Computed values

formula; symmetry; case; theory; remark; computed lowest direct bandgap [eV]; measured
ordered WS1.2Se0.8; Cm; -; LDA; -; 1.349; -
zinc-blende cadmium selenide; F-43m; -; GW (G0W0@PBE); -; 1.316; band gap = 1.7 eV (zincblende, 300 K)
AlBN2; Amm2; -; HSE06@PBE; -; 4.538; -
BiSbS3; -; two-dimensional crystal; LDA; -; 1.242; -
ordered GaTe0.5Se0.5; P3m1; -; LDA; doubtful: the gap is so narrow that the bands may be crossed or inverted; 0.131; GaTe0.5Se0.5 (alloy, monoclinic, C2/m): band gap = 1.8 eV (nanostructure, photoluminescence)
ordered Hf0.5Zr0.25Ti0.25O2; P-4m2; (001) biaxial strain, ε = +2.4%; PBE0; -; 4.714; -
silicon carbide; P3m1; at a pressure of 1.5 GPa; PBE+D3; -; 2.864; SiC (cubic, F-43m) at ambient pressure: smallest direct gap = 6.0 eV (300 K)
ordered In0.5Al0.5N; I-42d; -; HSE06@PBE; -; 2.359; In0.5Al0.5N (alloy, wurtzite, P63mc): optical gap = 2.56 eV (film, sputtered on sapphire, degenerate n-type 10^20-10^21 cm-3, Burstein-Moss shifted)
perovskite barium zirconium sulfide; Pnma; (100) biaxial strain, ε = +3%; vdW-DF-cx; -; 0.806; unstrained BaZrS3 (distorted perovskite, Pnma): band gap = 1.81 eV (ceramic, 300 K, photoluminescence)
RbYCdN2; P222; (100) biaxial strain, ε = +1.2%; vdW-DF; -; 0.390; -
ZnSnO2; P4mm; -; PBE0@PBE; -; 3.154; -
AgCuS; Cmcm; -; mBJ; -; 0.625; AgCuS (room-temperature orthorhombic (beta), Cmc21): band gap = 0.9 eV (optical diffuse reflectance)
Sr2SnTiO6; P4/mmm; -; revTPSS; -; 2.397; -
ordered In0.5Al0.5P0.5As0.5; P3m1; (0001) biaxial strain, ε = -0.5%; PBE0@PBE; -; 2.639; -
LiScS2; P3m1; with the lattice vectors of LiGaS2; mBJ; -; 2.905; -
GaAl5Sb6; Pm; -; PBE0@PBE; -; 2.110; -